Calculated properties

Ba2HfO9SrZr2 [P-3m1, No. 164] / G0W0+BSE / refractive index at 589 nm including excitonic effects 2.111
rhombohedral AlBiO3, +2% biaxial strain in the (10-10) plane, other dimensions held / G0W0+BSE / refractive index at 589 nm including excitonic effects 2.454
Ba3La3LuO9 [R3, No. 146] / HSE06+BSE / refractive index at 589 nm including excitonic effects 2.083
SrZnO2 [Cmcm] / HSE06+BSE / refractive index at 589 nm including excitonic effects 2.062
Mg2GeO4 [Fd-3m], at 2.5 GPa / HSE06+BSE / refractive index at 589 nm including excitonic effects 1.832 [experiment: Mg2GeO4 (spinel, Fd-3m) at ambient pressure: refractive index 1.768 (at 589 nm)]
ClSY [Pmmn, No. 59] / HSE06+BSE / refractive index at 589 nm including excitonic effects 2.266
Ba3La3O9Y [R3, No. 146] / HSE06+BSE / refractive index at 589 nm including excitonic effects 2.074
PbTa2O6 [P4/mmm] / HSE06+BSE / refractive index at 589 nm including excitonic effects 2.508
AlGaS2Se [Cmc21] / HSE06+BSE / refractive index at 589 nm including excitonic effects 2.699
B2GeHgO6 [R-3, No. 148], -2.25% biaxial strain in the (11-20) plane / HSE06+BSE / refractive index at 589 nm including excitonic effects 1.982
cubic O6Pb2ScTa [Fm-3m, No. 225], at 6 GPa / HSE06+BSE / refractive index at 589 nm including excitonic effects 2.655 [experiment: O6Pb2ScTa (perovskite) at ambient pressure: refractive index 2.489 (single crystal, at 590 nm, prism critical angle)]
Ge3N8Si3 [R3, No. 146], -0.75% biaxial strain in the (0001) plane / G0W0+BSE / refractive index at 589 nm including excitonic effects 2.240
antiferrodistortive O3SrTi, +1.5% biaxial strain in the (110) plane / HSE06+BSE / refractive index at 589 nm including excitonic effects 2.503 [experiment: unstrained O3SrTi (cubic, Pm-3m): refractive index 2.41 (298 K)]
hexagonal O3Y2 [P-3m1, No. 164], -3.6% uniaxial strain along [1-100] / HSE06+BSE / refractive index at 589 nm including excitonic effects 2.161 [experiment: unstrained O3Y2 (Ia-3): refractive index 1.92 (at 589 nm)]
Al2Cd2F2GeO8Si [C2, No. 5], -0.8% uniaxial strain along [010] / HSE06+BSE / refractive index at 589 nm including excitonic effects 1.859
zinc-blende MgSe [F-43m, No. 216], +3.38% shear strain between [001] and [110] / HSE06+BSE / refractive index at 589 nm including excitonic effects 2.462 [experiment: unstrained MgSe (halite type, Fm-3m): refractive index 2.48 (at 589 nm)]
GeO3Zn [P21/m, No. 11] / HSE06+BSE / refractive index at 589 nm including excitonic effects 1.887
GeIn2O6Zn [R3, No. 146], -2.4% uniaxial strain along [0001], other dimensions held / G0W0+BSE / refractive index at 589 nm including excitonic effects 2.090
Ba2HfO4 [I4/mmm, No. 139] / HSE06+BSE / refractive index at 589 nm including excitonic effects 2.079
Ba2O9PbZr3 [C2, No. 5] / HSE06+BSE / refractive index at 589 nm including excitonic effects 2.335
Al2MgO6Sn [R3, No. 146] / HSE06+BSE / refractive index at 589 nm including excitonic effects 1.928
alpha-PbO [P4/nmm] / HSE06+BSE / refractive index at 589 nm including excitonic effects 2.966 [experiment: refractive index 2.665 (litharge)]
CsCu2H4Rb [F-43m, No. 216] / HSE06+BSE / refractive index at 589 nm including excitonic effects 2.394
Al2Br3I3 [P-6, No. 174], at 3 GPa / HSE06+BSE / refractive index at 589 nm including excitonic effects 2.307
LuS2 [C2/m, No. 12] / HSE06+BSE / refractive index at 589 nm including excitonic effects 2.796
PbGe2Cl6 [C2/m] / HSE06+BSE / refractive index at 589 nm including excitonic effects 2.215
Li2O [Pnma, No. 62], +3% biaxial strain in the (100) plane, other dimensions held / HSE06+BSE / refractive index at 589 nm including excitonic effects 1.880 [experiment: unstrained Li2O (antifluorite (C1), Fm-3m): refractive index 1.644 (at 589 nm)]
BaCa3S4 [Cmmm, No. 65] / HSE06+BSE / refractive index at 589 nm including excitonic effects 2.416
GeO4Sr2 [Fddd, No. 70], +1.6% uniaxial strain along [100] / HSE06+BSE / refractive index at 589 nm including excitonic effects 1.863
MgTa2O6 [P42/mnm], -4.5% biaxial strain in the (001) plane, other dimensions held / HSE06+BSE / refractive index at 589 nm including excitonic effects 2.316 [experiment: unstrained MgTa2O6 (P42/mnm): refractive index 2.18 (along c, direct focusing in a polarizing microscope)]
Ga2GeO6Si [P31m, No. 157] / HSE06+BSE / refractive index at 589 nm including excitonic effects 1.955
HfN8Si5 [I-4, No. 82], +2% biaxial strain in the (001) plane / G0W0+BSE / refractive index at 589 nm including excitonic effects 2.300